Calculated properties

## L12 FeNi3 (space group Pm-3m, no. 221)
r2SCAN results
DOS near EF (about ±0.2 eV): 0.594 states/eV per atom
average electron speed at the Fermi level: 3.891 10⁵ m/s
spin polarization near EF: -58.01 %
maximum atom-resolved spin moment: 3.163 μB
expt.: ordered moment = 2.97 μB (for Fe, neutron diffraction)

## SnBi2S2Te2 (space group I-4m2)
PBEsol results
remark: doubtful: it includes the strain energy of another functional's geometry
formation energy from the elements: -0.14 eV atom⁻¹

## Y3ScCu4 (space group Im-3m, no. 229), ε_biax = +1% in the (111) plane
r2SCAN results
lattice parameter along the a axis: 6.848 Å
density: 5.853 g/cm^3
average nearest-neighbor distance ⟨dNN⟩: 2.930 Å
min. Sc–1NN distance: 2.930 Å
longest center-to-vertex distance in the Sc coordination polyhedron: 2.977 Å
strain along the (111) plane normal: -0.775 %

## Pb6C5 (space group C2/m, no. 12)
MACE-MPA-0 (machine-learned potential) results
volume: 18.6 A^3/atom